First-principles data

Al2GaPAs2 in P3m1 (at p = 1 GPa) was studied in GW (G0W0 from PBE), where its computed direct gap Eg,dir equals 2.123 eV.
hafnium orthosilicate (HfSiO4) in Pmc21 was studied in PBE0, where its computed direct gap Eg,dir equals 7.109 eV.
Within RPBE, barium lead hafnium oxide (BaPbHf2O6) in Cm is found to have a computed direct gap Eg,dir of 4.022 eV.
Sb6TeSe5 in P3m1 was studied in HSE (remark: doubtful: the step to a band edge, which was taken from another method's bands, may not hold here), where its computed direct gap Eg,dir equals 0.322 eV.
mercury cadmium sulfide (HgCd2S3) in P63mc was studied in PBE0@PBE, where its computed direct gap Eg,dir equals 1.935 eV.
Within DFT-LDA, rubidium hexabromostannate (Rb2SnBr6) in Fm-3m (at the lattice parameters of Rb2SnI6) is found to have a computed direct gap Eg,dir of 1.500 eV.
As measured, SrTiO3 (Pm-3m) has a smallest direct gap of 3.85 eV (spectroscopic ellipsometry at room temperature). Within GW (G0W0 from LDA), tausonite (STO) is found to have a computed direct gap Eg,dir of 3.737 eV.
Within r2SCANh, indium gallium phosphide (InGa2P3) in R3 is found to have a computed direct gap Eg,dir of 1.934 eV.
Within r2SCANh, lead hafnium titanium oxide (Pb2HfTiO6) in Pmm2 (biaxially strained by +0.8% in the (001) plane) (remark: doubtful: the k-points may have missed a band edge, or a crossing of bands) is found to have a computed direct gap Eg,dir of 3.514 eV.
Within DFT-LDA, alpha-germanium monotelluride is found to have a computed direct gap Eg,dir of 0.563 eV.
Experiment gives Al0.5Ga1.5O3 (alloy, monoclinic beta, C2/m) a band gap of 5.15 eV (film, XPS energy loss onset). Within GW (G0W0 from PBE), gallium aluminum oxide (Ga3AlO6) in Cm is found to have a computed direct gap Eg,dir of 4.455 eV.
Within AM05, PZT 50/50 (Pb2ZrTiO6) in R3m (under uniaxial strain of -3% in the [0001] direction, other dimensions fixed) is found to have a computed direct gap Eg,dir of 2.574 eV.
Measurements on HfO2 (monoclinic, P21/c) find a smallest direct gap of 5.61 eV (powder, 300 K, diffuse reflectance). Within LAK, cubic hafnia in Fm-3m is found to have a computed direct gap Eg,dir of 4.479 eV.
Experimentally, CuScO2 (3-layer polytype, R-3m) at ambient pressure has an optical gap of 3.88 eV (powder, UV-vis absorption spectra). delafossite CuScO2 in R-3m (at p = 1.5 GPa) was studied in AM05, where its computed direct gap Eg,dir equals 2.304 eV.
Experiment gives Sb4S3Se3 (alloy, Pnma) a band gap of 1.33 eV (nanostructure, optical absorption). Sb4S3Se3 in P2/m was studied in revPBE+D3(BJ) (remark: doubtful: the gap is so narrow that the bands may be crossed or inverted), where its computed direct gap Eg,dir equals 0.121 eV.
Within HSE, barium titanium tin oxide (Ba2TiSnO6) in Fm-3m is found to have a computed direct gap Eg,dir of 4.273 eV.
scandium indium aluminum oxide (Sc2InAlO6) in P-6m2 was studied in revTPSS, where its computed direct gap Eg,dir equals 2.815 eV.
As measured, unstrained SiO2 (P42/mnm) has an optical gap of 8.75 eV (single crystal, 290 K, optical absorption threshold). silicon dioxide (SiO2) in Fd-3m (under uniaxial strain of +3.6% in the [001] direction) was studied in GGA-PBE, where its computed direct gap Eg,dir equals 5.755 eV.
In2PAs in P-4m2 was studied in HSE, where its computed direct gap Eg,dir equals 0.717 eV.
Measurements on unstrained ZrTiO4 (alloy, Pbcn) find a band gap of 3.65 eV (diffuse reflectance at room temperature). ZrTiO4 in Cmmm (-0.8% biaxial strain in the (100) plane) was studied in optB88-vdW, where its computed direct gap Eg,dir equals 2.194 eV.
Na2FBr in Pmmn was studied in GLLB-SC, where its computed direct gap Eg,dir equals 6.873 eV.
SnSiO4 in Cmmm (sheared by +4.5% between the [100] and [010] axes) was studied in HSE06@PBE, where its computed direct gap Eg,dir equals 4.063 eV.
scandium gallium oxide (ScGaO3) in R32 (biaxially strained by +2.4% in the (0001) plane) was studied in vdW-DF-cx, where its computed direct gap Eg,dir equals 3.212 eV.
Within PBE0@PBE, HfGeSi4N8 in R3m is found to have a computed direct gap Eg,dir of 3.590 eV.
Ga2InBN4 in P3m1 (at p = 12 GPa) was studied in PBE0@PBE, where its computed direct gap Eg,dir equals 2.901 eV.
Y2NBr3 in Ibam (at p = 1.5 GPa) was studied in r²SCAN, where its computed direct gap Eg,dir equals 3.555 eV.
Ag6STeBr2 in C2 was studied in HSE06@PBE, where its computed direct gap Eg,dir equals 1.292 eV.
cadmium tin oxide (CdSnO2) in P4mm (at p = 4.5 GPa) was studied in HSE06@PBE, where its computed direct gap Eg,dir equals 1.705 eV.
Within rSCAN, lead tin titanium oxide (Pb2SnTiO6) in P4/mmm is found to have a computed direct gap Eg,dir of 2.161 eV.
Ruddlesden-Popper ZrSr2O4 was studied in WC, where its computed direct gap Eg,dir equals 3.266 eV.
As measured, unstrained In2Ag2GeS6 (Cc) has an optical gap of 2.0 eV (single crystal, 200 K). In2Ag2GeS6 in Cc (sheared by +2.25% between the [010] and [001] axes) was studied in HSEsol, where its computed direct gap Eg,dir equals 1.844 eV.
GeSiO4 in Imm2 (at p = 7.5 GPa) was studied in DFT-LDA, where its computed direct gap Eg,dir equals 4.493 eV.